Calculated properties

At the G0W0@r2SCAN level, NdTe₂Tl [R3̄m] (start: r²SCAN) (remark: 4f levels left out) shows a minimum direct G0W0 band gap (r2SCAN starting point) of 2.38 eV and an E_g,dir − E_g (G0W0 on r2SCAN) of 0.91 eV.

At the G0W0@r2SCAN level, BK₂NaP₂ [C2/m] (start: r²SCAN) shows a minimum direct G0W0 band gap (r2SCAN starting point) of 3.28 eV and an E_g,dir − E_g (G0W0 on r2SCAN) of 0.09 eV.

At the G0W0@r2SCAN level, As₃CaSrZn₂ [C2/m] (start: r²SCAN) shows a minimum direct G0W0 band gap (r2SCAN starting point) of 1.06 eV and an E_g,dir − E_g (G0W0 on r2SCAN) of 0.04 eV.

At the G0W0@r2SCAN level, Si2ON2 [Cmc21] (start: r²SCAN) shows a minimum direct G0W0 band gap (r2SCAN starting point) of 7.71 eV and an E_g,dir − E_g (G0W0 on r2SCAN) of 0.00 eV.

At the G0W0@r2SCAN level, Ca2GeO4 [Pnma] (start: r²SCAN) shows a minimum direct G0W0 band gap (r2SCAN starting point) of 6.64 eV and an E_g,dir − E_g (G0W0 on r2SCAN) of 0.15 eV.

At the G0W0@r2SCAN level, Au(NO2)(NO3)4 [P21/c] (start: r²SCAN) shows a minimum direct G0W0 band gap (r2SCAN starting point) of 5.28 eV and an E_g,dir − E_g (G0W0 on r2SCAN) of 0.02 eV.

At the G0W0@r2SCAN level, chalcopyrite AgAlTe₂ (start: r²SCAN) shows a minimum direct G0W0 band gap (r2SCAN starting point) of 2.31 eV and an E_g,dir − E_g (G0W0 on r2SCAN) of 0.00 eV. In experiments on it, the band gap is 2.2 eV (chalcopyrite).

According to G0W0@r2SCAN, chalcopyrite CdGeP₂ [I4̄2d] (start: r²SCAN) has a minimum direct G0W0 band gap (r2SCAN starting point) of 1.65 eV and an E_g,dir − E_g (G0W0 on r2SCAN) of 0.00 eV. In the lab, CdGeP2 (I-42d) shows a band gap of 1.72 eV (chalcopyrite, 298 K, direct).

At the G0W0@r2SCAN level, spinel Ga₂O₄Zn (start: r²SCAN) shows a minimum direct G0W0 band gap (r2SCAN starting point) of 5.23 eV and an E_g,dir − E_g (G0W0 on r2SCAN) of 0.25 eV.

According to G0W0@r2SCAN, Na₂O₄Pd₃ [Immm] has a minimum direct G0W0 band gap (r2SCAN starting point) of 1.48 eV and an E_g,dir − E_g (G0W0 on r2SCAN) of 0.00 eV.

At the G0W0@r2SCAN level, rutile O₂Sn [P4₂/mnm] (start: r²SCAN) shows a minimum direct G0W0 band gap (r2SCAN starting point) of 3.48 eV and an E_g,dir − E_g (G0W0 on r2SCAN) of 0.00 eV. When O2Sn (P42/mnm) is measured, the band gap is 3.6 eV (tetragonal).

At the G0W0@r2SCAN level, spinel Y2CdSe4 [Fd-3m] (start: r²SCAN) shows a minimum direct G0W0 band gap (r2SCAN starting point) of 2.02 eV and an E_g,dir − E_g (G0W0 on r2SCAN) of 0.00 eV.

At the G0W0@r2SCAN level, In2SnTe [I-42d] (start: r²SCAN) shows a minimum direct G0W0 band gap (r2SCAN starting point) of 0.23 eV and an E_g,dir − E_g (G0W0 on r2SCAN) of 0.00 eV.

According to G0W0@r2SCAN, cubic perovskite KO₃Ta (start: r²SCAN) has a minimum direct G0W0 band gap (r2SCAN starting point) of 4.60 eV and an E_g,dir − E_g (G0W0 on r2SCAN) of 0.71 eV. Experimentally, it has a smallest direct gap of 4.15 eV (295 K, spectroscopic ellipsometry).

At the G0W0@r2SCAN level, skippenite (Bi2TeSe2) [R-3m] (start: r²SCAN) shows a minimum direct G0W0 band gap (r2SCAN starting point) of 1.16 eV and an E_g,dir − E_g (G0W0 on r2SCAN) of 0.00 eV. When Bi2TeSe2 (alloy, R-3m) is measured, the band gap is 0.25 eV (ARPES at 10-80 K).

At the G0W0@r2SCAN level, coesite (O₂Si) [C2/c] (start: r²SCAN) shows a minimum direct G0W0 band gap (r2SCAN starting point) of 9.75 eV and an E_g,dir − E_g (G0W0 on r2SCAN) of 0.21 eV. When O2Si (P42/mnm) is measured, the optical gap is 8.75 eV (single crystal, 290 K, optical absorption threshold).

At the G0W0@r2SCAN level, O₆SbScSr₂ [P2₁/c] (start: r²SCAN) shows a minimum direct G0W0 band gap (r2SCAN starting point) of 6.57 eV and an E_g,dir − E_g (G0W0 on r2SCAN) of 0.00 eV.

At the G0W0@r2SCAN level, Te₃Tl₂Zr [P2₁/m] (start: r²SCAN) shows a minimum direct G0W0 band gap (r2SCAN starting point) of 0.60 eV and an E_g,dir − E_g (G0W0 on r2SCAN) of 0.14 eV.

At the G0W0@r2SCAN level, Ru₂Si₃ [Pbcn] (start: r²SCAN) shows a minimum direct G0W0 band gap (r2SCAN starting point) of 1.04 eV and an E_g,dir − E_g (G0W0 on r2SCAN) of 0.00 eV. In experiments on it, the band gap is 0.7 eV (orthorhombic, resistivity vs temperature).

According to G0W0@r2SCAN, CaO₂Pd [C2/m] has a minimum direct G0W0 band gap (r2SCAN starting point) of 3.51 eV and an E_g,dir − E_g (G0W0 on r2SCAN) of 0.76 eV.

According to G0W0@r2SCAN, N₃Sr₂Ta [C2/c] (start: r²SCAN) has a minimum direct G0W0 band gap (r2SCAN starting point) of 3.85 eV and an E_g,dir − E_g (G0W0 on r2SCAN) of 0.04 eV.

At the G0W0@r2SCAN level, CdLi₄O₃ [R3̄m] (start: r²SCAN) shows a minimum direct G0W0 band gap (r2SCAN starting point) of 4.90 eV and an E_g,dir − E_g (G0W0 on r2SCAN) of 0.05 eV.

According to G0W0@r2SCAN, wolframite InTaO4 [P2/c] (start: r²SCAN) has a minimum direct G0W0 band gap (r2SCAN starting point) of 5.91 eV and an E_g,dir − E_g (G0W0 on r2SCAN) of 0.21 eV.

At the G0W0@r2SCAN level, Ge₂K₂O₆Zn [C222₁] (start: r²SCAN) shows a minimum direct G0W0 band gap (r2SCAN starting point) of 6.00 eV and an E_g,dir − E_g (G0W0 on r2SCAN) of 0.00 eV.

According to G0W0@r2SCAN, Sr2Ti3Ta4O18 [P21/c] (start: r²SCAN) has a minimum direct G0W0 band gap (r2SCAN starting point) of 5.10 eV and an E_g,dir − E_g (G0W0 on r2SCAN) of 0.10 eV.

According to G0W0@r2SCAN, Be₃Te₄Zn [P4̄3m] (start: r²SCAN) has a minimum direct G0W0 band gap (r2SCAN starting point) of 3.14 eV and an E_g,dir − E_g (G0W0 on r2SCAN) of 0.00 eV.

At the G0W0@r2SCAN level, GeSi₇ [P4̄3m] (start: r²SCAN) shows a minimum direct G0W0 band gap (r2SCAN starting point) of 1.12 eV and an E_g,dir − E_g (G0W0 on r2SCAN) of 0.00 eV.

At the G0W0@r2SCAN level, AcAlO₃ [Pm3̄m] (start: r²SCAN) shows a minimum direct G0W0 band gap (r2SCAN starting point) of 6.26 eV and an E_g,dir − E_g (G0W0 on r2SCAN) of 0.00 eV.

According to G0W0@r2SCAN, Mg₂Te₃Zn [Cc] (start: r²SCAN) has a minimum direct G0W0 band gap (r2SCAN starting point) of 3.51 eV and an E_g,dir − E_g (G0W0 on r2SCAN) of 0.00 eV.

At the G0W0@r2SCAN level, Mg₃O₄Zn [Pm3̄m] (start: r²SCAN) shows a minimum direct G0W0 band gap (r2SCAN starting point) of 6.38 eV and an E_g,dir − E_g (G0W0 on r2SCAN) of 1.27 eV.

At the G0W0@r2SCAN level, CdP₄Si₂Zn [I4̄] (start: r²SCAN) shows a minimum direct G0W0 band gap (r2SCAN starting point) of 2.25 eV and an E_g,dir − E_g (G0W0 on r2SCAN) of 0.00 eV.

According to G0W0@r2SCAN, O₃W [P2₁/c] (start: r²SCAN) has a minimum direct G0W0 band gap (r2SCAN starting point) of 3.29 eV and an E_g,dir − E_g (G0W0 on r2SCAN) of 0.00 eV. Experimentally, O3W (monoclinic, P21/c) has a band gap of 2.8 eV.